Simulation summary

When tetragonal Gd2CuO4 (I4/mmm, No. 139) is calculated with GGA-PBEsol, the unit-cell edge length a is 3.853 angstrom and the lattice constant c is 11.788 angstrom. Measurements on Gd2CuO4 (I4/mmm) find a = 3.89, c = 11.85 Å (tetragonal).
When rock-salt MgS (Fm-3m) is calculated with r2SCAN+rVV10, the unit-cell edge length a is 5.190 angstrom. Measurements on it find a = 5.19 Å (NaCl, 298 K).
When antifluorite Na2Se is calculated with LAK, the unit-cell edge length a is 6.751 angstrom. In experiments on it, a = 6.823 Å (antifluorite).
We ran vdW-DF-cx on cubic Rb2SnBr6 and found that its unit-cell edge length a is 10.644 angstrom. Measurements on it find a = 10.6 Å (J1_1 (K2PtCl6 type), diffraction).
We ran SCAN on calcite CaCO3 (R-3c) and found that its unit-cell edge length a is 4.990 angstrom and its lattice constant c is 16.893 angstrom. In experiments on it, a = 4.989, c = 17.062 Å (calcite, 299 K, X-ray powder diffraction).
When B20 RuGe (P213) is calculated with GGA-PBE, the unit-cell edge length a is 4.893 angstrom. In the lab, it shows a = 4.847 Å (X-ray diffraction).
When tetragonal V5Si3 is calculated with optB86b-vdW, the unit-cell edge length a is 9.361 angstrom and the lattice constant c is 4.705 angstrom. In the lab, it shows a = 9.428, c = 4.756 Å (tetragonal, W5Si3 type, high-temperature phase).
When tetragonal Sr3Cu2Sc2O5S2 (I4/mmm, No. 139) is calculated with GGA-PBE, the unit-cell edge length a is 4.090 angstrom and the lattice constant c is 26.184 angstrom. In the lab, it shows a = 4.076, c = 25.985 Å (diffraction).
We ran BEEF-vdW on inverse spinel CoGa2O4 (Imma, No. 74) and found that its unit-cell edge length a is 5.848 angstrom, its b is 6.039 angstrom and its lattice constant c is 8.522 angstrom.
When xenotime ErPO4 is calculated with optB86b-vdW, the unit-cell edge length a is 6.849 angstrom and the lattice constant c is 6.001 angstrom. Measurements on it find a = 6.851, c = 5.997 Å (diffraction).
We ran GGA-PBE on FeB-type ZrSi and found that its unit-cell edge length a is 7.015 angstrom and its b is 3.803 angstrom. Measurements on ZrSi (Pnma) find a = 6.993, b = 3.784, c = 5.3 Å (powder, Debye-Scherrer XRD, on the paper's own axes).
When ZnSnSb2 (I-42d) is calculated with GGA-PBE, the unit-cell edge length a is 6.385 angstrom and the lattice constant c is 12.830 angstrom. When it is measured, a = 6.273, c = 12.546 Å (chalcopyrite, 298 K).